formula	symmetry	case	functional	result	experimental value
gallium antimonide (GaSb)	-	tin-on-gallium substitution, 25% Sn substitution	PBE	a 6.392 Å; avg. dopant–NN distance (4 neighbors) 2.900 Å; per-atom volume change ΔV/V0 8.787 %	-
BeZnO2	Pmn21	-	PBEsol	a 2.901 Å; b-axis length 5.347 Å; lattice constant c 4.673 Å; D_calc 4.875 g cm⁻³; mean nearest-neighbour (NN) spacing 1.719 Å; Zn–neighbour distance averaged over the 4 closest atoms 1.958 Å	-
FeOCl-type zirconium nitride iodide	-	-	r2SCAN+D3(BJ)	a 3.744 Å; b-axis length 4.102 Å; lattice constant c 9.486 Å; D_calc 5.291 g cm⁻³; mean nearest-neighbour (NN) spacing 2.418 Å; mean interlayer spacing ⟨d⟩ 9.486 Å	a = 4.114, b = 3.724, c = 9.431 Å (on the paper's own axes), density 5.31 g/cm³ (FeOCl type, X-ray density, X-ray powder diffraction)
Ca3Ga8	C2/m	tin-on-gallium substitution (site 2 of 4), 1 out of 24	PBEsol	a 6.038 Å; b-axis length 25.46 Å; lattice constant c 4.254 Å; avg. dopant–NN distance (3 neighbors) 2.594 Å; per-atom volume change ΔV/V0 1.841 %	-
Zr2InC MAX phase	P63/mmc	germanium-on-indium substitution, 1 out of 8	r2SCAN	a 3.360 Å; lattice constant c 14.88 Å; avg. dopant–NN distance (12 neighbors) 3.229 Å; per-atom volume change ΔV/V0 -1.239 %	-
VReB4	P-6m2	-	PBEsol	a 2.853 Å; lattice constant c 7.505 Å	-
HfTa2C3	P-3m1	-	PBE	a 3.206 Å; lattice constant c 7.851 Å	-
HfNbSe4	-	freestanding sheet	PBE	a 3.614 Å; b-axis length 6.291 Å; separation of the outermost nuclei along the surface normal 3.265 Å	-
AlGaO3	R-3	-	PBEsol	a 4.887 Å; lattice constant c 13.26 Å; D_calc 5.258 g cm⁻³; mean nearest-neighbour (NN) spacing 1.884 Å; Al–neighbour distance averaged over the 6 closest atoms 1.918 Å	-
Co3Cu	C2/m	-	PBEsol	a 4.257 Å; b-axis length 2.457 Å; lattice constant c 8.238 Å; D_calc 9.404 g cm⁻³; mean nearest-neighbour (NN) spacing 2.434 Å; Co–neighbour distance averaged over the 12 closest atoms 2.459 Å	-
SnGeSSe	Pm	-	rVV10	a 4.527 Å; b-axis length 3.993 Å; lattice constant c 22.71 Å; D_calc 4.893 g cm⁻³; mean nearest-neighbour (NN) spacing 2.591 Å; β (conventional cell) 90.23 degrees	-
TiB	Pnma	-	PBEsol	a 6.061 Å; b-axis length 3.034 Å; lattice constant c 4.526 Å; D_calc 4.684 g cm⁻³; mean nearest-neighbour (NN) spacing 2.070 Å; shortest interatomic distance 1.805 Å	a = 6.12, b = 3.06, c = 4.56 Å (diffraction, on the paper's own axes), density 4.565 g/cm³ (X-ray density)
GaAl2BSb4	P3m1	germanium-on-aluminum substitution (site 1 of 2), 1 out of 8	PBEsol	a 4.172 Å; lattice constant c 13.94 Å; avg. dopant–NN distance (4 neighbors) 2.665 Å; per-atom volume change ΔV/V0 0.247 %	-
Hf2ZrSe4Te2	P3m1	P substituting for Se (site 4 of 4), 1 in 16	r2SCAN+D3(BJ)	a 3.814 Å; lattice constant c 18.91 Å; avg. dopant–NN distance (3 neighbors) 2.547 Å; per-atom volume change ΔV/V0 -1.608 %	-
GeAsSe	Pnna	-	PBE+D3(BJ)	a 5.111 Å; b-axis length 10.20 Å; lattice constant c 11.51 Å; D_calc 5.016 g cm⁻³; mean nearest-neighbour (NN) spacing 2.413 Å; mean interlayer spacing ⟨d⟩ 5.757 Å	a = 5.062, b = 10.117, c = 11.687 Å (diffraction, on the paper's own axes), density 5.03 g/cm³ (X-ray density, X-ray diffraction)
HgZnSSe	R3m	-	PBE	a 4.143 Å; lattice constant c 20.30 Å	-
InBr	Cmcm	S substituting for Br, 1 in 12	rev-vdW-DF2	a 4.555 Å; b-axis length 12.23 Å; lattice constant c 4.395 Å; avg. dopant–NN distance (5 neighbors) 2.856 Å; per-atom volume change ΔV/V0 -4.944 %	-
ordered SnS1.75Se0.25	Cm	-	r2SCAN+D3(BJ)	a 24.82 Å; b-axis length 3.682 Å; lattice constant c 6.369 Å; β (conventional cell) 104.9 degrees	-
TaWS2Se2	P3m1	vanadium-on-tantalum substitution, 1 out of 4	PBE+D3(BJ)	a 3.273 Å; lattice constant c 12.36 Å; avg. dopant–NN distance (6 neighbors) 2.452 Å; per-atom volume change ΔV/V0 -1.245 %	-
demicheleite-(Br) (bismuth sulfide bromide)	Pnma	tin-on-bismuth substitution, 1 out of 8	PBE+D3(BJ)	a 8.206 Å; b-axis length 4.043 Å; lattice constant c 9.687 Å; avg. dopant–NN distance (5 neighbors) 2.747 Å; per-atom volume change ΔV/V0 -0.086 %	-
SrAl2Si2	P-3m1	-	PBE	a 4.208 Å; lattice constant c 7.431 Å	a = 4.19, c = 7.429 Å (trigonal CaAl2Si2-type, powder XRD)
Lu2Pd2In	P4/mbm	-	PBEsol	a 7.547 Å; lattice constant c 3.574 Å	-
Zn6S5Se	P3m1	arsenic-on-sulfur substitution (site 5 of 5), 1 out of 20	r2SCAN	a 3.837 Å; lattice constant c 19.01 Å; avg. dopant–NN distance (4 neighbors) 2.404 Å; per-atom volume change ΔV/V0 0.539 %	-
FeCoB2	Amm2	-	PBE	a 3.002 Å; b-axis length 2.869 Å; lattice constant c 7.311 Å; D_calc 7.194 g cm⁻³; mean nearest-neighbour (NN) spacing 1.967 Å; shortest interatomic distance 1.836 Å	-